First-principles data

compound & space group & case & experiment & method & remark & result \\
\hline
MoSi2-type AlAu2 & I4/mmm & - & - & PET-OMat-S (machine-learned potential) & - & lowest zone-center optical phonon frequency (negative if imaginary) 76.60 cm-1 \\
layered perovskite KLaTiO$_{4}$ & - & - & - & DFT (PBEsol) & - & lowest zone-center optical phonon frequency (negative if imaginary) 60.61 cm-1 \\
ordered Si$_{0.625}$Ge$_{0.375}$ & P$\bar{4}$3m, #215 & at a pressure of 1.5 GPa & - & GFN1-xTB (tight binding) & - & lowest zone-center optical phonon frequency (negative if imaginary) 73.91 cm-1 \\
TaNbP2 & Imm2 & - & - & MACE-MPA-0 (machine-learned potential) & - & lowest zone-center optical phonon frequency (negative if imaginary) 122.3 cm-1 \\
AgSbSeTe & P3m1, #156 & under biaxial strain of -2% in the (0001) plane & - & DFT (PBE) & - & lowest zone-center optical phonon frequency (negative if imaginary) 48.49 cm-1 \\
Tl$_{2}$O$_{3}$ & R$\bar{3}$c, #167 & - & - & SevenNet-0 (machine-learned potential) & - & lowest zone-center optical phonon frequency (negative if imaginary) 66.51 cm-1 \\
NbW2MoSe8 & Pmm2 & - & - & GFN1-xTB (tight binding) & - & lowest zone-center optical phonon frequency (negative if imaginary) 18.55 cm-1 \\
Pb$_{2}$MgS$_{2}$Se & P3m1, #156 & - & - & PET-MAD-S 1.6 (machine-learned potential) & - & lowest zone-center optical phonon frequency (negative if imaginary) 44.15 cm-1 \\
PbSrGe2O6 & P4/mmm & - & - & PBE+D3(BJ) & - & lowest zone-center optical phonon frequency (negative if imaginary) 56.50 cm-1 \\
PdCo$_{3}$ & Pmmm, #47 & - & - & PET-OMat-S (machine-learned potential) & - & lowest zone-center optical phonon frequency (negative if imaginary) 116.2 cm-1 \\
wurtzite ZnS & - & [11$\bar{2}$0]–[1$\bar{1}$00] shear strain: +2.4% & - & Stillinger-Weber (force field) & - & lowest zone-center optical phonon frequency (negative if imaginary) 84.67 cm-1 \\
ordered In$_{0.5}$Ga$_{0.5}$As$_{0.5}$Sb$_{0.5}$ & Pmm2, #25 & with the lattice vectors of InAlAsSb & - & PET-OMat-S (machine-learned potential) & - & lowest zone-center optical phonon frequency (negative if imaginary) 48.98 cm-1 \\
rock-salt ZrN & Fm$\bar{3}$m, #225 & under biaxial strain of +3% in the (110) plane & - & SevenNet-l3i5 (machine-learned potential) & - & lowest zone-center optical phonon frequency (negative if imaginary) 368.9 cm-1 \\
TiCoAl$_{2}$ & P4/mmm, #123 & - & - & EAM (force field) & - & lowest zone-center optical phonon frequency (negative if imaginary) 153.1 cm-1 \\
Zn$_{4}$As$_{3}$ & R$\bar{3}$m, #166 & - & - & PET-OMat-S (machine-learned potential) & doubtful: it relaxed to a cell whose proportions differ from the given one's by over 8% & lowest zone-center optical phonon frequency (negative if imaginary) -62.69 cm-1 \\
ordered W$_{0.5}$Mo$_{0.5}$O$_{3}$ & - & sheet & - & DFT (PBEsol) & - & lowest zone-center optical phonon frequency (negative if imaginary) 60.81 cm-1 \\
WMo & Cmmm & -3.6% biaxial strain in the (001) plane, other dimensions held & - & WC & - & lowest zone-center optical phonon frequency (negative if imaginary) 158.7 cm-1 \\
Pb3SSe2 & Immm & +2.4% biaxial strain in the (001) plane, other dimensions held & - & DFT (PBE) & - & lowest zone-center optical phonon frequency (negative if imaginary) -69.92 cm-1 \\
MoRu & P4/mmm, #123 & with the lattice vectors of MoCu & - & DFT (PBE) & - & lowest zone-center optical phonon frequency (negative if imaginary) 150.3 cm-1 \\
ordered In$_{0.5}$Ga$_{0.5}$Bi & P3m1, #156 & - & - & DFT (LDA) & - & lowest zone-center optical phonon frequency (negative if imaginary) 20.91 cm-1 \\
Sr$_{2}$MnVO$_{6}$ & P4/mmm, #123 & - & - & PET-OMat-S (machine-learned potential) & - & lowest zone-center optical phonon frequency (negative if imaginary) -292.4 cm-1 \\
RuRhAl2 & P4/mmm & +2% uniaxial strain along [110] & - & DFT (PBE) & - & lowest zone-center optical phonon frequency (negative if imaginary) 125.6 cm-1 \\
ordered W$_{0.5}$Mo$_{0.5}$S$_{1.75}$Se$_{0.25}$ & P3m1, #156 & - & - & PBE+D3(BJ) & - & lowest zone-center optical phonon frequency (negative if imaginary) 19.62 cm-1 \\
chalcopyrite MgSiP$_{2}$ & I$\bar{4}$2d, #122 & - & electronic permittivity 7.622 (single crystal, along c, ellipsometry) & DFT (PBE) & - & lowest zone-center optical phonon frequency (negative if imaginary) 122.3 cm-1; mean clamped-ion dielectric constant 8.590; directionally averaged long-wavelength refractive index 2.931 \\
HfZrSe4 & I-4m2 & at 1.5 GPa & - & DFT (PBEsol) & - & lowest zone-center optical phonon frequency (negative if imaginary) 27.11 cm-1 \\
LiBiO$_{3}$ & R$\bar{3}$, #148 & with the lattice vectors of LiNbO$_{3}$ & - & DFT (PBEsol) & - & lowest zone-center optical phonon frequency (negative if imaginary) 95.52 cm-1 \\
Pr$_{2}$NiTiO$_{6}$ & Fm$\bar{3}$m, #225 & - & - & PET-OMat-S (machine-learned potential) & - & lowest zone-center optical phonon frequency (negative if imaginary) -251.1 cm-1 \\
NbZrN$_{2}$ & P4/mmm, #123 & with the lattice vectors of HfZrN$_{2}$ & - & PET-OMAD-S (machine-learned potential) & - & lowest zone-center optical phonon frequency (negative if imaginary) -47.23 cm-1 \\
CdSnSeTe & P3m1 & on the lattice of CdZnSeTe & - & DFT (r2SCAN) & - & lowest zone-center optical phonon frequency (negative if imaginary) -42.65 cm-1 \\
fluorite-type NiSi$_{2}$ & - & -2.4% uniaxial strain parallel to [001] & - & DFT (PBEsol) & - & lowest zone-center optical phonon frequency (negative if imaginary) 309.8 cm-1 \\
InAlSe$_{3}$ & P6$_{3}$/mmc, #194 & - & - & DFT (PBEsol) & - & lowest zone-center optical phonon frequency (negative if imaginary) -86.43 cm-1 \\
CsInSeTe & Fmmm & - & - & PET-OMAD-S (machine-learned potential) & - & lowest zone-center optical phonon frequency (negative if imaginary) 38.70 cm-1 \\